Computed values

Formula	Space group	System	Functional	Remark	Result	measured
BiNiHf	F-43m	-	SevenNet-0 (machine-learned potential)	without LO-TO splitting	highest-frequency Γ mode without LO–TO splitting 170 cm⁻¹	-
B2NP	I-42d	-	SOGGA11	-	heat of formation -0.4 eV atom⁻¹	-
3R-In2ZnS4	-	(0001) in-plane biaxial strain of +0.5%	r2SCAN+D3(BJ)	-	lowest zone-centre optic mode frequency (negative when imaginary) 34.06 cm⁻¹	-
SbInF6	R-3	-	WC	-	lowest zone-centre optic mode frequency (negative when imaginary) 73.12 cm⁻¹	-
ordered Cd0.5Hg0.25Zn0.25Se	Cm	(001) in-plane biaxial strain of +1.6%	PET-OMat-S (machine-learned potential)	-	lowest zone-centre optic mode frequency (negative when imaginary) 28.18 cm⁻¹	-
ordered Ni2Sn0.5Si0.5O4	F-43m	external pressure of 8 GPa	rigid-ion Morse (force field)	-	lowest zone-centre optic mode frequency (negative when imaginary) 146.9 cm⁻¹	-
ordered Rb0.5K0.5TlBr0.5Cl1.5	Pm	-	DFT-LDA	-	mean atomic volume 31 Å^3/atom	-
ordered LaBr2I0.5Cl0.5	Amm2	-	r2SCAN meta-GGA	-	electron band mass 1.76 m₀	-
Bi2BaO4	R-3m	-	optB88-vdW	-	C44 -0.97 GPa	-
YVOSe2	C2/m	at 2.5 GPa	HISS	-	magnetic moment 0.4 μ_B/atom	-
Lu2BiAsO8	C2	-	SevenNet-0 (machine-learned potential)	-	heat of formation -2.2 eV atom⁻¹	-
ordered SnZnS0.5Se1.5	R3m	-	r2SCAN meta-GGA	-	mean atomic volume 29 Å^3/atom	-
wurtzite BeSe	P63mc	-	r2SCAN meta-GGA	-	computed bandgap 3.7 eV	BeSe (adamantine, F-43m): band gap 4.3 eV (300 K)
MoV2	P-3m1	-	DFT (PBEsol)	-	lowest zone-centre optic mode frequency (negative when imaginary) 221.4 cm⁻¹; 300 K lattice-scattering resistivity in the basal plane 14.05 μΩ·cm; 300 K lattice-scattering resistivity along c 15.94 μΩ·cm; EPC constant λ 0.538; electron MFP at room temperature 4.610 nm	-
Zn3Au2La	P6/mmm	-	DFT (PBEsol)	without LO-TO splitting	highest-frequency Γ mode without LO–TO splitting 202 cm⁻¹	-
CuI	C2/m	-	PET-OMAD-S+D3(BJ) (machine-learned potential)	-	mean atomic volume 26 Å^3/atom	CuI (F-43m): volume 29.08 Å³/atom (diffraction)
ordered Ba0.25Sr0.75HAs	Imm2	-	r2SCAN meta-GGA	-	electron band mass 0.55 m₀	-
Os2B3	P63/mmc	-	r2SCAN meta-GGA	-	density ρ 14.27 g cm⁻³; avg. NN distance rNN 2.071 Å; lattice parameter a 2.934 Å; c lattice constant 12.88 Å; ⟨dNN⟩ (Os site, 7-fold coordination) 2.204 Å	density 14.48 g/cm³ (hexagonal, theoretical density from lattice), a = 2.915, c = 12.921 Å (neutron powder diffraction)
CoZr2	I4/mcm	-	DFT (PBEsol)	-	DOS near EF (about ±0.2 eV) 1.232 states/eV per atom	-
alpha-VSr2O4	I4/mmm	(001) in-plane biaxial strain of +3%, no out-of-plane cell relaxation	r2SCAN+SOC	-	magnetic moment 0.1 μ_B/atom	-
ZrSc2N2	Immm	-	DFT (PBEsol)	-	lowest zone-centre optic mode frequency (negative when imaginary) 194.8 cm⁻¹; EPC constant λ 0.308; electron MFP at room temperature 7.058 nm	-
Al2C3N6	R-3c	-	r2SCAN meta-GGA	-	hole conductivity effective mass (directional harmonic mean) 1.335 m₀	-
In2MnSc3	P4/mmm	-	DFT (PBEsol)	-	magnetic moment 0.1 μ_B/atom	-
MgCd3S4	R3m	-4.5% biaxial strain in the (10-10) plane	PET-OMAD-S (machine-learned potential)	-	E(ε) − E(0) 23.54 meV atom⁻¹; average in-plane stress (tensile positive) -3.488 GPa	-